Task: estimate the r²SCAN+D3(BJ) result for Te2Se in R3m (-1% biaxial strain in the (0001) plane).
Answer: lattice strain perpendicular to the (0001) planes 0.786 %

Task: estimate the HSE06 result for In4BP4As in I-4m2 (1 GPa).
Answer: computed minimum direct band gap 0.750 eV

Task: estimate the LDA (VWN) result for Eu2GaAl in R3m.
Answer: computed VBM–CBM gap 0.0 eV

Task: estimate the SevenNet-l3i5 (machine-learned potential) result for Hf5Cd in P4/mmm.
Answer: mean atomic volume 22 Å³ per atom

Q: What does LDA give for Mg4P6Sb12S in I-43m?
A: The electronic density of states near the Fermi level (within about 0.4 eV) is 0.419 states/eV per atom.

Task: estimate the AM05 result for InGaSe2 in R3m.
Answer: electronic density of states near the Fermi level (within about 0.2 eV) 0.207 states/eV per atom and average Fermi velocity 5.800 10⁵ m/s

Q: What does r²SCAN-L give for L12 Ni3In (+1% strain applied along the [110] axis)?
A: The electronic density of states near the Fermi level (within about 0.2 eV) is 0.821 states/eV per atom, the average Fermi velocity is 2.675 10⁵ m/s, the electron spin polarization in an energy window around EF is -62.60 % and the maximum spin magnetic moment on a single atom is 0.302 μ_B.

Q: What does r2SCAN give for Ni4SnSiO8 in F-43m (8 GPa)?
A: The mean atomic volume is 10 Å³ per atom.

In experiments on unstrained TeO3 (R-3c), a = 4.896, c = 13.022 Å (diffraction) and the density is 5.07 g/cm³.
Q: What does r2SCAN give for tellurium(VI) oxide in R-3c (-1.2% isotropic strain within the (0001) plane)?
A: The length of lattice vector a is 4.877 Å, the unit cell dimension c is 13.16 Å, the crystal density is 6.456 g/cm3, the ⟨dNN⟩ is 1.912 Å, the shortest bond length from Te to its first coordination sphere is 1.912 Å and the longest Te bond length in the first coordination shell is 1.912 Å.

Q: What does HSE06 give for GeSe2 in P3121?
A: The lowest optical-branch frequency at the BZ center (negative for an imaginary mode) is 26.07 1/cm.

Q: What does EV93 give for calcium metaplumbate in C2/m?
A: The hole effective mass (harmonic mean over directions) is 2.345 m0.

Q: What does PBEsol give for Li2Ba2ZrSe3S2 in C2/m?
A: The mean atomic volume is 24 Å³ per atom.

Q: What does HSE06 give for TiMo2Cu in F-43m?
A: The computed VBM–CBM gap is 0.0 eV.

Task: estimate the MACE-MPA-0 (machine-learned potential) result for NiSnF6 in R-3 (uniaxial ε_[0001] = -3%, ε⊥ = 0).
Answer: lowest optical-branch frequency at the BZ center (negative for an imaginary mode) 129.8 1/cm

Task: estimate the MACE-MPA-0 (machine-learned potential) result for ZrCu2Sn in P6_3/mmc.
Answer: lowest optical-branch frequency at the BZ center (negative for an imaginary mode) 85.28 1/cm

Task: estimate the r²SCAN+D3(BJ) result for BaInCu2 in R3m.
Answer: computed VBM–CBM gap 0.0 eV

Task: estimate the vdW-DF-cx result for Ru2Ni3Ag in P4/mmm (remark: doubtful: it includes the strain energy of another functional's geometry).
Answer: formation energy 0.2 eV/atom

Task: estimate the PET-OMat-S (machine-learned potential) result for Y2Ir2Cu in Immm (remark: without LO-TO splitting).
Answer: highest optical phonon frequency at Γ 209 1/cm

Task: estimate the PBEsol result for YPb2BiO6 in C2/m.
Answer: Debye temperature derived from elastic moduli 323.8 K

Task: estimate the MACE-MPA-0 (machine-learned potential) result for In2AlP2Sb in P3m1.
Answer: mean atomic volume 27 Å³ per atom

Task: estimate the HISS result for Ba2Pb2SbSe2Br in I4/mmm.
Answer: hole effective mass (harmonic mean over directions) 0.383 m0

Q: What does HSE06 give for NaCaAsO4 in I-4?
A: The formation energy is -2.1 eV/atom.

Q: What does SevenNet-l3i5 (machine-learned potential) give for Bi4As2Se3S in Cm?
A: The mean atomic volume is 29 Å³ per atom.

Task: estimate the MACE-MPA-0 (machine-learned potential) result for Fe4Cu5 in I4/mmm.
Answer: formation energy 0.1 eV/atom

As measured, unstrained YCuO2 (phase not stated) has an optical gap of 3.5 eV.
Q: What does PBE0 give for 2H-YCuO2 in P63/mmc (+1.6% biaxial strain in the (10-10) plane)?
A: The computed VBM–CBM gap is 4.7 eV.

Task: estimate the PET-OMat-S (machine-learned potential) result for Pb3S2Se in C2/c (-2.4% biaxial strain in the (001) plane).
Answer: mean atomic volume 27 Å³ per atom

Task: estimate the r²SCAN+SOC result for Cu3WAs2 in P-4m2 (lattice parameters set to CrCu3As2 values).
Answer: electronic density of states near the Fermi level (within about 0.2 eV) 0.305 states/eV per atom

Task: estimate the HSE06 result for SrGa4O7 in C2/c (uniaxial ε_[001] = +1.6%, ε⊥ = 0).
Answer: ⟨dNN⟩ 1.887 Å, shortest bond length from O to its first coordination sphere 1.803 Å and longest O bond length in the first coordination shell 1.894 Å

Task: estimate the PBEsol+SOC result for SrMn2Sb2 in P-3m1 (remark: not the ground state).
Answer: magnetization M 1.3 Bohr magnetons per atom

Task: estimate the HISS result for CaCd2ZnSe4 in R3m.
Answer: lowest optical-branch frequency at the BZ center (negative for an imaginary mode) 21.20 1/cm

Task: estimate the r²SCAN+rVV10+SOC result for K2BaSrI6 in C2/m.
Answer: hole effective mass (harmonic mean over directions) 0.939 m0 and excess enthalpy over a mechanical mixture of Cmcm KSrI3 and Cmcm KBaI3 0.514 meV per atom

Task: estimate the r2SCAN result for Ta2InC in R3m (lattice parameters set to Hf2InC values) (remark: without LO-TO splitting).
Answer: highest optical phonon frequency at Γ 558 1/cm